[DFT (PBEsol)] W3TaN4 (Amm2, no. 38) (remark: without LO-TO splitting): top zone-centre optical mode = 598 cm-1
[DFT (PBEsol)] CdGaCsBr6 (P312, no. 149), lattice parameters set to CsScCdBr6 values (remark: without LO-TO splitting): top zone-centre optical mode = 195 cm-1
[r2SCAN meta-GGA] CrBa2O4 (I4/mmm, no. 139), lattice parameters set to Ba2MoO4 values (remark: without LO-TO splitting): top zone-centre optical mode = 472 cm-1
[r2SCAN meta-GGA] InSb, at a pressure of 2 GPa (remark: without LO-TO splitting): top zone-centre optical mode = 185 cm-1; vs experiment: InSb (F-43m) at ambient pressure: highest zone-centre phonon = 179.5 cm⁻¹ (300 K, THz-TDS and far-FTIR reflectivity)